{"formula": "Nb4CN2", "sg": "I-4m2", "case": "(100) surface, 4.4 Å film", "xc": "DFT (PBEsol)", "average nearest-neighbor distance [Å]": 2.131, "film thickness measured between the outermost atomic centers [Å]": 2.578, "smallest interatomic separation [Å]": 2.076}
{"formula": "trigonal LiAlS2(11-20)", "sg": "P3m1", "case": "11.3 Å thick film", "xc": "PET-OMat-S (machine-learned potential)", "E_surf [J m-2]": 0.25}
{"formula": "phenacite-type Ge3N4", "case": "neutral interstitial N, 28-site supercell", "xc": "DFT-LDA", "max. displacement of host atoms [Å]": 0.490}
{"formula": "monoclinic BiInTe3", "sg": "C2/m", "case": "two-dimensional (2D) nanosheet, 2-layer slab", "xc": "SevenNet-0+D3(BJ) (machine-learned potential)", "cleaving energy [J m-2]": 0.46}
{"formula": "HfSiO4", "sg": "F-43m", "case": "In substituting for Si, 1 in 4", "xc": "DFT (PBEsol)", "net spin magnetization integrated over the cell [μB]": 1, "maximum local spin moment [μB]": 0.084}
{"formula": "alpha-Ti", "sg": "P63/mmc", "xc": "DFT (PBE)", "density of electronic states g(E) within roughly 0.2 eV on either side of the Fermi level [states/eV per atom]": 1.092, "mean magnitude of the group velocity on the Fermi surface [10⁵ m/s]": 2.714}
{"formula": "tetragonal ZrSnTe", "sg": "P4/nmm", "case": "Pb incorporated on the Zr sublattice, 1-in-8 replacement", "xc": "DFT (PBE)", "cell parameter a [Å]": 4.146, "unit-cell parameter c [Å]": 8.908, "average bond length at the dopant site (9 nearest neighbors) [Å]": 3.242, "relative variation of the volume per atom [%]": 3.261}
{"formula": "trigonal SnO2", "sg": "P3221", "xc": "PET-OMat-S+D3(BJ) (machine-learned potential)", "atomic volume [A^3/atom]": 16.3, "measured": "SnO2 (P42/mnm): volume 11.91 Å³/atom (diffraction)"}
{"formula": "monoclinic Hf3Zr3N4O6", "sg": "Cm", "case": "C incorporated on the N sublattice (site 4 of 4), 1-in-8 replacement", "xc": "DFT (PBEsol)", "net spin magnetization integrated over the cell [μB]": 0.999, "maximum local spin moment [μB]": 0.269}
{"formula": "monoclinic In4GaAlAs5P", "sg": "Cm", "xc": "PET-OMAD-S (machine-learned potential)", "Hill-averaged shear modulus G_H [GPa]": 28.93, "modulus of elasticity (Hill average) [GPa]": 74.71, "frequency of the highest optical mode at Γ in the computed cell [cm-1]": 331.8, "alloy formation enthalpy from the Cm parent compounds In4GaAlAs6 and In4GaAlP6 [meV per atom]": 3.601, "ν_VRH": 0.291, "calculated Vickers hardness (empirical relation) [GPa]": 4.368}
{"formula": "trigonal ScGaAl2N4", "sg": "P3m1", "case": "Zn incorporated on the Al sublattice (site 1 of 2), 1-in-8 replacement", "xc": "DFT (PBE)", "net spin magnetization integrated over the cell [μB]": 1, "maximum local spin moment [μB]": 0.128}
{"formula": "trigonal PdNiAgIn2(11-20)", "sg": "P3m1", "case": "6.5 Å thick film", "xc": "DFT (PBEsol)", "calculated bandgap energy [eV]": 0.00}
{"formula": "ordered In0.5Ga0.5Sb", "case": "(11-20) surface slab, ≈9 Å thick, Sb → P substitution at the outermost Sb sites", "xc": "DFT-LDA", "electron affinity [eV]": 4.04}
{"formula": "Ga13C2", "case": "(0001) surface slab, ≈12 Å thick, Ga → Al substitution at the outermost Ga sites", "xc": "DFT (PBEsol)", "average nearest-neighbor distance [Å]": 2.151, "vertical distance between the top and bottom atoms [Å]": 10.51, "separation between a replacement atom and the closest atom in the rest of the thin film [Å]": 1.952}
{"formula": "β-InSe", "case": "two-dimensional (2D) nanosheet, 1 monolayer", "xc": "r2SCAN+D3(BJ)", "electron affinity [eV]": 4.20, "measured": "InSe (layered, R3m): electron affinity 4.45 eV (few layers)"}
{"formula": "Sb2Te3", "case": "two-dimensional (2D) nanosheet", "xc": "revPBE", "ionization potential [eV]": 4.75}
{"formula": "SnSe2O6", "sg": "Pa-3", "case": "Ge substituting for Sn, 1 in 4", "xc": "DFT (PBEsol)", "calculated largest spacing between adjacent energy levels near the Fermi level [eV]": 3.090, "calculated energy gap between occupied and unoccupied states [eV]": 3.090}
{"formula": "trigonal ordered AlP0.5As0.5", "sg": "P-3m1", "xc": "DFT-LDA", "density of electronic states g(E) within roughly 0.4 eV on either side of the Fermi level [states/eV per atom]": 0.204}
{"formula": "chalcopyrite MgSnAs2", "case": "Al incorporated on the Mg sublattice, 1-in-8 replacement", "xc": "TPSS", "calculated largest spacing between adjacent energy levels near the Fermi level [eV]": 0.418, "calculated energy gap between occupied and unoccupied states [eV]": 0.000}
{"formula": "monoclinic ordered Sn0.4Ge0.6(100)", "sg": "C2/m", "case": "H-terminated 18.7 Å slab", "xc": "vdW-DF-C09", "electron work function [eV]": 4.40}
{"formula": "monoclinic Cu2GaAlO4", "sg": "P2/m", "case": "neutral Ga-site vacancy, 32-atom simulation cell, with respect to the elemental phases", "xc": "MACE-MPA-0+D3(BJ) (machine-learned potential)", "defect formation energy [eV]": 5.32}
{"formula": "rhombohedral Hf2Zr2CN3(11-20)", "sg": "R3m", "case": "8.1 Å thick film", "xc": "r2SCAN meta-GGA", "electron work function [eV]": 2.98}
{"formula": "Si3C2Ge", "sg": "Imm2", "case": "N substituting for C, 25% N", "xc": "DFT (PBE)", "density of electronic states g(E) within roughly 0.4 eV on either side of the Fermi level [states/eV per atom]": 0.157}
{"formula": "orthorhombic TaMo", "sg": "Cmmm", "case": "Nb incorporated on the Ta sublattice, 1-in-16 replacement", "xc": "DFT (PBEsol)", "substitutional energy [eV]": 0.03}